Task: estimate the r2SCAN meta-GGA result for the V_O× defect (next to 1 Fe) in LiSr4Fe3O12 in Im-3m (40-atom cell) (remark: doubtful).
Answer: total magnetic moment per cell 20.34 μB

Task: estimate the r2SCAN meta-GGA result for a (110)-oriented surface of Sc4TiIn5 in P4/mmm (6.6 Å film).
Answer: electronic density of states near the Fermi level (within about 0.2 eV) 0.830 states/eV per atom, DOS spin polarization near EF -15.79 % and highest spin moment of any atom 1.411 μB

Q: What does r²SCAN+SOC give for the La_Sr defect in SrPt2Si in P3212 (1 in 9)?
A: The electronic density of states near the Fermi level (within about 0.4 eV) is 0.372 states/eV per atom.

Q: What does r²SCAN+rVV10 give for a neutral Li interstitial in BaCuO6I in P312 (54-atom cell)?
A: The total magnetic moment per cell is 11 μB and the highest spin moment of any atom is 0.998 μB.

Task: estimate the r²SCAN+rVV10 result for the N_Se defect (site 2 of 2) in W3Se2Te4 in P3m1 (1 in 8).
Answer: a-axis lattice constant 3.434 angstrom, lattice constant c 21.50 angstrom, avg. dopant–NN distance (3 neighbors) 2.015 angstrom and volume change per atom -0.973 %

Task: estimate the PBEsol+DMFT result for Co2N in Pbcn.
Answer: highest long-lived on-site d-electron moment in the paramagnetic (PM) phase 0.290 μB and largest unscreened (instantaneous) d-shell local moment 1.533 μB

Task: estimate the r²SCAN+D3(BJ)+SOC result for AuCu7Sn8 in P2/m.
Answer: electronic density of states near the Fermi level (within about 0.4 eV) 0.315 states/eV per atom

Task: estimate the DFT (PBEsol) result for the P_Cu× defect in LaCu4P3 in P4/mmm (32-atom cell).
Answer: electronic density of states near the Fermi level (within about 0.4 eV) 0.298 states/eV per atom

Task: estimate the vdW-DF3-opt1 result for the N_i× defect in Sc2S in P63mc (24-atom cell).
Answer: electronic density of states near the Fermi level (within about 0.4 eV) 0.815 states/eV per atom

Q: What does DFT (PBEsol) give for SrLa3Zn2 in P4/mmm?
A: The elastic tensor component C33 is 40.03 GPa, the elastic tensor component C44 is 21.79 GPa, the Hill-averaged Poisson ratio is 0.253, the longitudinal wave speed cL in a polycrystal is 3.152 km s⁻¹, the polycrystalline shear wave velocity is 1.812 km s⁻¹ and the Debye characteristic temperature from elastic data is 191.1 K.

Q: What does DFT-LDA give for the Cu_Ni× defect in Ni3Cu3S8 in R-3m (28-atom cell, from the pure elements) (remark: doubtful: it includes the strain energy of another functional's geometry)?
A: The ΔEf is 0.84 eV.

Task: estimate the DFT (PBEsol) result for Zn substituting for Au in HfAu2Al in Fm-3m (1 in 16) (remark: doubtful).
Answer: energy of substitution 0.91 eV

Task: estimate the DFT (PBEsol) result for CaCuAl in I4/mmm.
Answer: a-axis lattice constant 4.301 angstrom, lattice constant c 13.64 angstrom, calculated density 3.437 g/cm3, avg. NN distance rNN 2.701 angstrom and separation of the closest pair of atoms 2.523 angstrom

Task: estimate the vdW-DF3-opt2 result for the (101) surface of AgBiF4 in P4/mmm (6.5 Å film).
Answer: calculated smallest valence-to-conduction band gap at the same k-point 2.546 eV

Task: estimate the LAK result for TiTa2Mo3 in P4/mmm.
Answer: electronic density of states near the Fermi level (within about 0.4 eV) 1.096 states/eV per atom

Q: What does DFT (PBEsol) give for the Be_Pd defect in Pd3In in Pm-3m (1 in 24)?
A: The electronic density of states near the Fermi level (within about 0.4 eV) is 0.606 states/eV per atom.

Q: What does DFT (PBEsol) give for NbRu2Pt in P4/mmm?
A: The electronic density of states near the Fermi level (within about 0.4 eV) is 0.772 states/eV per atom.

Q: What does DFT (PBEsol) give for a (110)-oriented surface of Co3CuAl2 in P4mm (7.9 Å film)?
A: The surface formation energy is 2.12 J/m^2.

Experiment gives MnSb2O6 (trigonal chiral P321) an ordered moment of 4.6 μB (for Mn, 2.6 K, neutron powder diffraction).
Task: estimate the LDA+U result for PbSb2O6-type manganese(II) antimonate.
Answer: highest spin moment of any atom 4.674 μB

Task: estimate the r2SCAN meta-GGA result for the Te_S defect (site 3 of 3) in Cd5ZnS5Se in R3 (1 in 10).
Answer: energy of substitution 0.83 eV

Q: What does HSE06 hybrid DFT give for Sn3Ge3Se5Te in Cm?
A: The calculated max. energy gap near EF is 0.494 eV and the calculated E_LUMO − E_HOMO is 0.494 eV.

Q: What does HSE12s give for the (11-20) surface of MgIn2As2 in P63/mmc (8.1 Å film)?
A: The calculated band gap Eg is 0.44 eV.

Task: estimate the HISS result for a (100)-oriented surface of MgCoGe in P4/nmm (17.3 Å film) (remark: doubtful: it includes the strain energy of another functional's geometry).
Answer: surface formation energy 1.73 J/m^2

Task: estimate the BLYP result for a (100)-oriented surface of tetragonal strontium iron rhenium oxide (5.5 Å film) (remark: doubtful: it includes the strain energy of another functional's geometry).
Answer: surface formation energy 0.81 J/m^2